Calculated properties

We ran DFT-PBE on the (010) facet of FeB-type TiSi (3.6 Å thick film) and found that its electronic density of states near the Fermi level (within about 0.2 eV) is 0.853 states/eV per atom. When the (110) facet of half-Heusler HfPtGe (space group F4̄3m, #216) (4.3 Å thick film) is calculated with PET-MAD-S 1.6 (machine-learned potential), the specific surface energy is 1.98 J m⁻². We ran HSE03 on ordered GeS₀.₅Te₀.₅ (space group Cm, #8) and found that its calculated lowest direct bandgap is 0.627 eV. When Na₂Ag₄NbBiTe₈ (space group Amm2, #38) is calculated with DFT-PBEsol, the cell volume per atom is 33.8 Å3/atom. We ran PET-MAD-S 1.6 (machine-learned potential) on the (100) facet of Mg₃F₂Br₄ (space group I4/mmm, #139) (11.6 Å thick film) and found that its specific surface energy is 0.19 J m⁻². When a neutral vacancy on the P sublattice (site 1 of 2) in CdP₂ (space group Pna2₁, #33) (supercell size: 24 atoms) is calculated with DFT-r2SCAN, the maximum displacement of a host atom from its unrelaxed position is 0.352 Å. When fluorite-type Al₂Cu is calculated with DFT-r2SCAN, the electronic density of states near the Fermi level (within about 0.4 eV) is 0.262 states/eV per atom. We ran DFT-PBEsol on the (10-10) surface of α-Ta2C (space group P-3m1) (8.0 Å film) and found that its electronic density of states near the Fermi level (within about 0.2 eV) is 0.843 states/eV per atom. We ran DFT-r2SCAN on IrPtGe₂ (space group Pmn2₁, #31) and found that its cell volume per atom is 15.9 Å3/atom. When Cr₃CuN (space group Pm3̄m, #221) is calculated with DFT-PBE, the cell volume per atom is 10.8 Å3/atom. In experiments on CoB (Pnma), the volume is 7.86 Å³/atom (diffraction). We ran DFT (LDA) on CoB (space group Pnma, #62) and found that its cell volume per atom is 7.4 Å3/atom. We ran HSE06@PBE on the (100) surface of monoclinic AlNbO4 (space group C2/m) (11.6 Å film) and found that its calculated lowest direct bandgap is 5.447 eV. When the (112̄0) facet of ordered Ga₀.₂Al₀.₈As₀.₆Sb₀.₄ (space group R3m, #160) (8.4 Å thick film) is calculated with PET-OMat-S (machine-learned potential), the specific surface energy is 0.55 J m⁻². When a neutral vacancy on the Ga sublattice (site 2 of 2) in ordered Ga₀.₅Al₀.₅N (space group P3m1, #156) (supercell size: 32 atoms) is calculated with DFT-PBEsol, the average outward displacement of the defect's nearest neighbors is 0.177 Å and the maximum displacement of a host atom from its unrelaxed position is 0.189 Å. When CuCdHfSnO₆ (space group R3, #146) is calculated with DFT-PBEsol, the cell volume per atom is 12.0 Å3/atom. We ran DFT-PBEsol on the (112̄0) facet of O3-KCrS₂ (7.2 Å thick film) (remark: doubtful: the gap is so narrow that the bands may be crossed or inverted) and found that its calculated electronic band gap is 0.06 eV. When Ti₂SO (space group Imm2, #44) is calculated with DFT-PBEsol, the ΔHf is -1.88 eV per atom. When a sheet of W2SnMoS6Se2 is calculated with GFN1-xTB (tight binding), the electronic density of states near the Fermi level (within about 0.4 eV) is 0.398 states/eV per atom. We ran DFT-PBE on the (110) facet of Sc₂InN₃ (space group I4/mmm, #139) (6.7 Å thick film) and found that its E_vac − E_CBM is 2.82 eV. We ran optB88-vdW on Ti-site Sn (site 1 of 2) in Ti₂HfCN₂ (space group Imm2, #44) (1/10 substitution) (remark: doubtful: it includes the strain energy of another functional's geometry) and found that its substitution energy E_sub is 6.92 eV. When Sb substituting for Si in beta-Si3N4 (space group P63/m) (1 in 12) is calculated with DFT-r2SCAN, the total magnetization of the cell is 1 μ_B and the highest spin moment of any atom is 0.223 μ_B. When Ir₄ZnAlB₄ (space group C2/m, #12) is calculated with DFT-r2SCAN, the electronic density of states near the Fermi level (within about 0.2 eV) is 0.203 states/eV per atom. When a sheet of ZrSSe (space group C2/m) (1 layer) is calculated with r2SCAN+D3(BJ), the calculated lowest direct bandgap is 1.142 eV. We ran DFT-r2SCAN on ordered Hf₀.₅Ti₀.₅SnS₄ (space group C2/m, #12) and found that its cell volume per atom is 22.7 Å3/atom.